DFT results

PBE+D3(BJ) gives Zr2Pd3AlCl2 (space group I-4m2) (at 1 GPa) a unit cell dimension a of 3.475 angstrom, a c lattice constant of 25.89 angstrom, a D_calc of 6.369 g cm⁻³, a mean nearest-neighbor separation of 2.580 angstrom, a minimum first-shell distance around Pd of 2.458 angstrom and a distance from Pd to its farthest first-shell neighbor of 2.741 angstrom.
LDA gives rhombohedral CdZnTe₂ (space group R3m) ((0001) in-plane biaxial strain of -2.25%) a unit cell dimension a of 4.278 angstrom, a c lattice constant of 21.96 angstrom, a D_calc of 6.198 g cm⁻³, a mean nearest-neighbor separation of 2.626 angstrom, a minimum first-shell distance around Cd of 2.721 angstrom and a distance from Cd to its farthest first-shell neighbor of 2.751 angstrom.
PBEsol gives rhombohedral Co₄PtNi₂Al (space group R3̄m) a unit cell dimension a of 4.001 angstrom, a c lattice constant of 19.68 angstrom, a D_calc of 10.50 g cm⁻³ and a mean nearest-neighbor separation of 2.395 angstrom.
r²SCAN predicts that rhombohedral HfNb₂VC₄ (space group R3m) has a unit cell dimension a of 3.147 angstrom, a c lattice constant of 30.65 angstrom, a D_calc of 8.780 g cm⁻³ and a mean nearest-neighbor separation of 2.203 angstrom.
PBE+D3(BJ) predicts that monoclinic HfTiSe₄ (space group C2/m) ((001) in-plane biaxial strain of -2.25%) has a unit cell dimension a of 13.15 angstrom, a lattice parameter b of 3.523 angstrom, a c lattice constant of 6.281 angstrom, a D_calc of 6.908 g cm⁻³, a mean nearest-neighbor separation of 2.574 angstrom and a minimum first-shell distance around Hf of 2.630 angstrom.
PBEsol gives orthorhombic BiF₃ (space group Pnma) a unit cell dimension a of 6.779 angstrom, a lattice parameter b of 7.177 angstrom, a c lattice constant of 4.379 angstrom and a D_calc of 8.292 g cm⁻³. In experiments on it, a = 6.56, b = 7.017, c = 4.845 Å (powder XRD, on the paper's own axes). In experiments on BiF3 (cubic D03 type, Fm-3m), the density is 8.73 g/cm³.
r²SCAN gives MoRuN2 (space group P3m1) (at 10 GPa) a unit cell dimension a of 2.861 angstrom, a c lattice constant of 11.11 angstrom, a D_calc of 9.495 g cm⁻³ and a mean nearest-neighbor separation of 2.067 angstrom.
PBE predicts that BiNiO3 (space group R3c) (spins ferromagnetic) has a unit cell dimension a of 5.500 angstrom, a c lattice constant of 13.39 angstrom, a D_calc of 8.968 g cm⁻³ and a mean nearest-neighbor separation of 2.046 angstrom.
r²SCAN predicts that In5Ga3P3Sb5 (space group Pm) has a unit cell dimension a of 7.538 angstrom, a lattice parameter b of 4.345 angstrom, a c lattice constant of 14.44 angstrom, a D_calc of 5.291 g cm⁻³, a mean nearest-neighbor separation of 2.575 angstrom and an angle between the a and c axes of the conventional cell of 99.85 degrees.
PBE predicts that cubic Ni₂AuSn (space group Fm3̄m) has a unit cell dimension a of 6.205 angstrom, a D_calc of 12.04 g cm⁻³ and a mean nearest-neighbor separation of 2.687 angstrom.
PBEsol predicts that Hf3Ru3BiAs2 (space group P3) (+1.5% biaxial strain in the (0001) plane) has a unit cell dimension a of 6.817 angstrom, a c lattice constant of 3.864 angstrom, a D_calc of 12.79 g cm⁻³, a mean nearest-neighbor separation of 2.619 angstrom, a minimum first-shell distance around As of 2.534 angstrom and a distance from As to its farthest first-shell neighbor of 2.742 angstrom.
PBE predicts that tetragonal Hf₂CoPt₃Si₄ (space group P4̄m2) has a unit cell dimension a of 3.904 angstrom, a c lattice constant of 10.13 angstrom, a D_calc of 11.98 g cm⁻³, a mean nearest-neighbor separation of 2.459 angstrom, a minimum first-shell distance around Hf of 2.968 angstrom and a distance from Hf to its farthest first-shell neighbor of 3.283 angstrom.